| formula | theory | volume [Å³ per atom] | measured |
|---|---|---|---|
| rock-salt BaTe | DFT-LDA | 40 | volume = 42.62 Å³/atom (diffraction) |